Simulation summary

* bcc Ta: LDA compression modulus 223 GPa [experiment: bulk modulus = 196.3 GPa (bcc, polycrystal, 298 K)]
* HfRh3 (Pm-3m): PET-OMat-S (machine-learned potential) compression modulus 218 GPa
* NiAs-type TiAs (P63/mmc), started as NiAs type: r²SCAN compression modulus 126 GPa
* Cd2ZnSe3 (P3m1, #156): Stillinger-Weber (force field) compression modulus 58 GPa
* Ru2Co3Al5 (P-6m2, #187): SevenNet-0 (machine-learned potential) compression modulus 112 GPa
* Ta2Nb3N5 (R-3m): PET-MAD-S 1.6 (machine-learned potential) compression modulus 241 GPa
* MoNbS4 (P-6m2, #187): rVV10 compression modulus 56 GPa
* Ti2ZnN2 (P4mm, #99): PET-OMAD-S (machine-learned potential) compression modulus 105 GPa
* CoZrP2 (P4/nmm, #129): PBE compression modulus 160 GPa
* WVO4 (P2_1/c, #14): MACE-MPA-0 (machine-learned potential) compression modulus 149 GPa
* rock-salt GaAs (Fm-3m): r²SCAN compression modulus 85 GPa [experiment: GaAs (F-43m): bulk modulus = 75.3 GPa (298 K, adiabatic)]
* Zr4Al2CN (P-31m, #162): PET-OMat-S (machine-learned potential) compression modulus 124 GPa
* WMo3S8 (Pmm2, #25): GFN1-xTB (tight binding) (remark: doubtful: it relaxed to a cell whose proportions differ from the given one's by over 8%) compression modulus 56 GPa
* PbSnO2 (P4mm, #99): rev-vdW-DF2 compression modulus 36 GPa
* cubic ZnSe: PBEsol compression modulus 64 GPa [experiment: bulk modulus = 62 GPa (zincblende, ultrasonic)]
* InN (F-43m, #216): GFN1-xTB (tight binding) compression modulus 78 GPa [experiment: InN (P63mc): bulk modulus = 126 GPa (powder)]
* In2Al3As2Sb3 (Cm): PET-OMat-S (machine-learned potential) compression modulus 49 GPa
* zinc-blende GaN: PBE+D3(BJ) compression modulus 179 GPa [experiment: GaN (wurtzite, P63mc): bulk modulus = 210 GPa (300 K, adiabatic, from the measured elastic constants)]
* HfTiN2 (P4/mmm): r²SCAN compression modulus 288 GPa
* LuNbO4 (P2_1, #4): MACE-MPA-0 (machine-learned potential) compression modulus 180 GPa
* Mg2H2SiO5 (Imm2, #44): MACE-MPA-0 (machine-learned potential) compression modulus 69 GPa
* Al3PAs2 (P3m1, #156): PBE compression modulus 72 GPa
* Hf2Ta3NbC6 (Pm, #6): MACE-MPA-0 (machine-learned potential) compression modulus 342 GPa
* ScTaO4 (Pc, #7): PBEsol compression modulus 181 GPa